Simulation summary

Li2Mn3SbO8 [C2/m, monoclinic] by PBE -> cell volume per atom 11.2 A^3/atom
zinc selenide (ZnSe) [P63mc, hexagonal] by r2SCAN -> cell volume per atom 22.7 A^3/atom; vs expt.: ZnSe (F-43m): volume 22.76 Å³/atom (diffraction)
Hf2Zr2C3N [R3m] by LDA -> cell volume per atom 12.1 A^3/atom
barium ruthenium nitride (BaRuN2) [R3m, rhombohedral] by rev-vdW-DF2 -> cell volume per atom 17.1 A^3/atom
ordered Si0.5Ge2.5N4 [Pm, monoclinic], +2.4% uniaxial strain along [010] by PBE -> cell volume per atom 12.5 A^3/atom
ordered Ta0.5Nb0.5Si [R-3m, rhombohedral], at 5 GPa by PET-MAD-S 1.6 (machine-learned potential) -> cell volume per atom 16.2 A^3/atom
manganese indium chromium oxide (Mn2InCrO5) [P63/mmc, hexagonal] by PBE+U -> cell volume per atom 13.1 A^3/atom
MgGa5 intermetallic [P-6m2, hexagonal] by PBEsol -> cell volume per atom 18.2 A^3/atom
yttrium gallium aluminum phosphide (YGa2AlP4) [Cm, monoclinic], at 1.5 GPa by PBEsol -> cell volume per atom 22.1 A^3/atom
Au4InBi intermetallic [R3, rhombohedral] by PET-MAD-S 1.6 (machine-learned potential) -> cell volume per atom 20.9 A^3/atom
PbSnBi2 intermetallic [R3m, rhombohedral] by PBE+D3(BJ) -> cell volume per atom 33.1 A^3/atom
GeC [P-6m2, hexagonal] by LDA -> cell volume per atom 14.9 A^3/atom
platinum palladium nickel germanide (PtPd2NiGe4) [Pm, monoclinic] by AM05 -> cell volume per atom 15.3 A^3/atom
copper thallium selenide (Cu2TlSe2) [I4/mmm, tetragonal] by BLYP -> cell volume per atom 24.7 A^3/atom
Si-III, +3% biaxial strain in the (001) plane by PBEsol -> cell volume per atom 18.8 A^3/atom; vs expt.: unstrained Si (Ia-3): volume 18.26 Å³/atom (diffraction)
CdCrSSe [R3m, rhombohedral] by SevenNet-0 (machine-learned potential) (remark: doubtful: it relaxed to a cell whose proportions differ from the given one's by over 8%) -> cell volume per atom 20.1 A^3/atom
tantalum vanadium selenide (TaVSe5) [P2/m, monoclinic] by PBEsol -> cell volume per atom 23.5 A^3/atom
ordered Pb2GeSe2Te0.5S0.5 [Amm2, orthorhombic] by PBEsol -> cell volume per atom 27.1 A^3/atom
BeIn2P2S [P-6m2, hexagonal] by PET-MAD-S 1.6+D3(BJ) (machine-learned potential) -> cell volume per atom 22.4 A^3/atom
Cd6S2SeTe3 [Cm, monoclinic], +1% biaxial strain in the (001) plane by LDA -> cell volume per atom 29.1 A^3/atom
cadmium palladium oxide (CdPdO2) [P4/mmm, tetragonal] by LDA -> cell volume per atom 11.8 A^3/atom
SnGe2Te3 [I4/mmm, tetragonal], at 6 GPa by PBEsol -> cell volume per atom 25.0 A^3/atom
GeSi4C5 [I-4m2], +1.2% uniaxial strain along [110] by r2SCAN+D3(BJ) -> cell volume per atom 10.6 A^3/atom
ZrSiS [P4/nmm, tetragonal] by PW91 -> cell volume per atom 17.2 A^3/atom; vs expt.: volume 16.86 Å³/atom (diffraction)
zinc oxide (ZnO) [P63/mmc, hexagonal] by LDA -> cell volume per atom 12.8 A^3/atom; vs expt.: ZnO (P63mc): volume 11.90 Å³/atom (293 K, diffraction)
FeSnP2O8 [P21/m] by PBE+U -> cell volume per atom 12.8 A^3/atom
AlBN2 [P3m1, trigonal], -0.8% biaxial strain in the (0001) plane by SevenNet-l3i5 (machine-learned potential) -> cell volume per atom 8.2 A^3/atom
HfGe2Si3N8 [C2, monoclinic], -2% biaxial strain in the (001) plane by PBEsol -> cell volume per atom 10.6 A^3/atom
Sc2AlGaO6 [R-3], at 15 GPa by rev-vdW-DF2 -> cell volume per atom 9.5 A^3/atom
In5P2As2Sb [I-4m2] by GFN1-xTB (tight binding) -> cell volume per atom 28.6 A^3/atom
yttrium aluminum nitride (Y3AlN4) [C2/m, monoclinic] by PBE -> cell volume per atom 13.3 A^3/atom
CdCl2-type CoCl2, -0.75% biaxial strain in the (0001) plane by rev-vdW-DF2 -> cell volume per atom 19.7 A^3/atom; vs expt.: unstrained CoCl2 (R-3m): volume 21.09 Å³/atom (diffraction)